formula & symmetry & case & functional & remark & result & expt. \\
\hline
trigonal Ge2 Sc2 Te5 & P$\bar{3}$m1 & Ge$_\text{Sc}$ (q = 0) defect, 36-atom cell, μ$_{i}$ = μ$_{i}$(pure element) & rev-vdW-DF2 & - & defect formation energy 2.80 eV & - \\
monoclinic Hf3 Se3 Te5 Zr1 & Cm & - & r2SCAN+D3(BJ) & - & density 7.149 g/cm³; mean distance to the nearest neighbour 2.758 Å; lattice constant a 27.42 Å; lattice constant b 3.891 Å; lattice constant c 6.726 Å; β of the conventional cell 103.6 ° & - \\
rhombohedral Cd1 Hf1 O3 & R32 & - & PBE & - & lattice constant a 5.628 Å; lattice constant c 14.79 Å & - \\
ZrTi3N4 & P4/mmm & (110) surface, 8.6 Å film & PBEsol & - & mean distance to the nearest neighbour 2.036 Å; distance between the film's outermost nuclei 6.749 Å; shortest distance between two atoms 1.927 Å & - \\
monoclinic Al2 As1 Ga2 In2 Sb5 & Pm & - & r2SCAN & - & volume 30.0 Å³ per atom & - \\
tetragonal S1 Si1 Zr1 & P4/nmm & Sn$_\text{Zr}$ defect, doped at 1 in 8, biaxially strained by -2.4% in the (001) plane & PBEsol & - & substitution energy 5.14 eV & - \\
rhombohedral ordered Sn$_{0.5}$Ge$_{0.25}$Si$_{0.25}$(11$\bar{2}$0) & R3m & hydrogen-terminated film, 6.4 Å thick & PET-OMat-S (machine-learned potential) & - & surface energy relative to the bulk and H2 molecules 0.271 J/m² & - \\
orthorhombic C5 Si6 Sn1 & Pmm2 & - & PBE & - & density of states within about 0.4 eV of the Fermi level 0.107 states/eV per atom & - \\
tetragonal Ge1 O8 Zr3 & I$\bar{4}$2m & V$_\text{Zr}$ (q = 0) defect (4-fold site), 24-atom cell, μ$_{i}$ = μ$_{i}$(pure element) & PBE & doubtful: it includes the strain energy of another functional's geometry & defect formation energy 16.02 eV & - \\
monoclinic ordered Ga$_{0.75}$Al$_{0.25}$N & C2/m & - & PBE & - & lattice constant a 9.899 Å; lattice constant b 2.984 Å; lattice constant c 5.172 Å & - \\
cassiterite (SnO$_{2}$) & - & (1 1 0) facet, 10.1-Å-thick slab & HSE06@PBE & - & electron affinity 6.31 eV & SnO2 (P42/mnm): electron affinity 4.9 eV \\
cubic Li3 O4 P1 & P$\bar{4}$3n & - & PBEsol & - & lattice constant a 5.331 Å & - \\
trigonal Cd5 Mg1 Te6 & P3m1 & Zn$_\text{Cd}$ defect (site 4 of 5), 1 out of 15 & r2SCAN & - & lattice constant a 4.604 Å; lattice constant c 22.64 Å; mean distance from the doped site to its 4 nearest neighbours 2.677 Å; change in volume per atom -1.159 % & - \\
tetragonal C2 N6 Nb1 Ta2 W5 & I4mm & - & revTPSS & doubtful: it includes the strain energy of another functional's geometry & energy of mixing from TaNb3CN3 and TaW3CN3 in the P4mm structure 0.608 meV/atom & - \\
GeSi3O8 & Immm & Al substituting for Ge, 1 in 4 & optB86b-vdW & - & calculated widest gap near the Fermi level 4.230 eV; calculated gap between filled and empty levels 0.000 eV & - \\
trigonal Al3 As2 P1(11$\bar{2}$0) & P3m1 & 5.9-Å-thick slab & PBEsol & - & electron affinity 5.18 eV & - \\
hexagonal ordered Hg$_{0.5}$Zn$_{0.5}$Te & P6$_{3}$mc & Zn$_\text{Hg}$ (q = 0) defect, 32-atom host supercell & r2SCAN & - & mean outward shift of the defect site's first shell of neighbours -0.140 Å; largest shift of a host atom 0.166 Å & - \\
BaCaMoWO8 & I-4 & - & PBEsol & doubtful & hole mass (harmonic mean over directions) 2.529 m_e & - \\
trigonal Al3 As1 Sb2 & P3m1 & Ge$_\text{Al}$ defect (next to 1 As and 3 Sb), 1 out of 12 & PBE & - & substitution energy 1.12 eV & - \\
trigonal Cu1 P3 Si2(11$\bar{2}$0) & P3m1 & 5.6-Å-thick slab & PBE & - & density of states within about 0.2 eV of the Fermi level 0.460 states/eV per atom & - \\
ThCr2Si2-type BaRu$_{2}$As$_{2}$(1 0 1) & I4/mmm & 7.8-Å-thick slab & PBEsol & - & work function 4.22 eV & - \\
In2PSb & R3m & - & PET-OMAD-S (machine-learned potential) & without LO-TO splitting & top optical phonon 292 cm⁻¹ & - \\
monoclinic C1 Si2(0 1 0) & C2/m & 4.8-Å-thick slab & Tersoff (force field) & - & surface energy 1.62 J/m² & - \\
orthorhombic Ge3 Si2 Sn1(0 1 0) & Imm2 & hydrogen-terminated film, 12.1 Å thick & PBEsol & - & ionization potential 4.17 eV & - \\
HfPt2Se3Te3 & P3m1 & - & PBE+D3(BJ) & doubtful: the average over energy may be far from the value at the Fermi level itself, and can even change the other way & density of states within about 0.4 eV of the Fermi level 0.273 states/eV per atom & - \\
monoclinic Hf1 S3 & P2$_{1}$/m & sheet, layer count 3 & LDA & - & calculated smallest direct gap 0.939 eV & Hf1 S3 (monoclinic ZrSe3-type, P21/m): smallest direct gap 2.3 eV (nanostructure, UV-vis-NIR absorption) \\
monoclinic Ga1 In1 O8 Sc2 Zn2 & Cm & V$_\text{Sc}$ (q = 0) defect (site 1 of 2), 28-atom cell, μ$_{i}$ = μ$_{i}$(pure element) & PBEsol & - & defect formation energy 12.04 eV & - \\
tetragonal Sc1 Zn2(0 0 1) & I4$_{1}$/amd & 17.7-Å-thick slab & PET-OMat-S (machine-learned potential) & - & surface energy 0.86 J/m² & - \\
SrGa2Al2 & C2/m & (010) surface, 8.8 Å film & PBE & doubtful & density of states within about 0.2 eV of the Fermi level 0.436 states/eV per atom & - \\
L12 FeCu$_{3}$ & - & - & LDA & not the ground state & energy of formation 0.25 eV per atom & - \\
tetragonal ordered Zr$_{0.5}$Ti$_{0.5}$O$_{2}$(1 0 0) & I$\bar{4}$m2 & 9.7-Å-thick slab & r2SCAN+D3(BJ) & - & electron affinity 3.85 eV & - \\
hexagonal Co1 Cu1(11$\bar{2}$0) & P$\bar{6}$m2 & 7.4-Å-thick slab & PBEsol & - & work function 4.51 eV & - \\